Computed values

ordered Hf₀.₅Zr₀.₅S₀.₅Se₁.₅ in P-3m1 by HSE06+D3(BJ) => calculated widest gap in the density of states around E_F 0.984 eV, calculated HOMO-LUMO gap 0.984 eV
Ti₄TaAl₅ in P4/mmm, (110) surface, 5.9 Å thick by r²SCAN => electronic DOS in a window of about ±0.2 eV centered on the Fermi energy 0.969 states/eV per atom
Rb₂PdAgF₆ in I4/mmm by GGA-PBEsol => lattice parameter a 6.111 Å, cell length c 8.672 Å
Ca₂Ag₃Ga₄Al in P-4m2, neutral Ca-site vacancy (VCa), 30 atoms per supercell by HSE06 => electronic DOS in a window of about ±0.4 eV centered on the Fermi energy 0.390 states/eV per atom
CaCuSn in P31m, neutral Ca interstitial (Caᵢ), 27-atom cell, chemical potentials of the pure elements by GGA-PBEsol (remark: doubtful: the cell, or its vacuum, may be too small for this result) => defect formation enthalpy ΔH_f 2.41 eV
ordered Cd₀.₅Zn₁.₅SnO₄ in R-3m, neutral Li interstitial (Liᵢ), 28-atom cell, chemical potentials of the pure elements by r²SCAN+D3(BJ) => defect formation enthalpy ΔH_f -0.46 eV
AuAg₃In₈ in Pm-3m, (111) surface, 11.4 Å thick by optB88-vdW (remark: doubtful) => workfunction 4.24 eV
Ba2SrSnO in P4/mmm by MACE-MPA-0 (machine-learned potential) => modulus of rigidity (Hill average) 27.12 GPa, VRH-averaged elastic modulus E 66.92 GPa, highest phonon frequency at q = 0 for the cell used in the calculation 155.7 1/cm, Hill-averaged Poisson ratio 0.234, isotropic aggregate V_P 3.864 km/s, polycrystalline shear wave velocity 2.277 km/s
Sr₃Au₂Ga₄ in C2/m, (010) surface, 6.7 Å thick by r²SCAN => electronic DOS in a window of about ±0.2 eV centered on the Fermi energy 0.597 states/eV per atom
ferroelectric alpha-potassium tetrabromozincate, neutral Br-site vacancy (VBr) (site 4 of 4), 28-atom cell, chemical potentials of the pure elements by GGA-PBEsol => defect formation enthalpy ΔH_f 3.39 eV
ordered Nb₂In₀.₅Ga₀.₅B in P-6m2, neutral Ga on the In site (GaIn), 32 atoms per supercell by HSE06 => electronic DOS in a window of about ±0.4 eV centered on the Fermi energy 0.246 states/eV per atom
chalcopyrite magnesium silicon phosphide in I-42d, Rh-for-Mg substitution (RhMg), 1-in-16 replacement by DD-r²SCANH (remark: doubtful) => calculated widest gap in the density of states around E_F 0.956 eV, calculated HOMO-LUMO gap 0.956 eV; vs measured: undoped MgSiP2 (chalcopyrite, I-42d): band gap = 2.34 eV (UV-vis-NIR transmittance)
Ba₂BiAs₅ in Cm by HSE06 (remark: doubtful: it includes the strain energy of another functional's geometry) => BaAs₃–BaBi₃ mixing energy (C2/m endmembers as reference) 5.983 meV/atom
Nb₇Ru in I4/mmm by PET-OMat-S (machine-learned potential) => bulk modulus B_0 189 GPa
La3IrSn3Ge2 in P-62m, (10-10) surface, 6.6 Å film by r²SCAN => ⟨d_NN⟩ 2.890 Å, separation of the film's two opposite outermost atomic planes 5.132 Å, closest atom–atom distance 2.784 Å
Pt₃Pd₄Au in C2/m, neutral Pd on the Au site (PdAu), 32-atom cell, chemical potentials of the pure elements by OFR2 (remark: doubtful: it includes the strain energy of another functional's geometry) => defect formation enthalpy ΔH_f 0.07 eV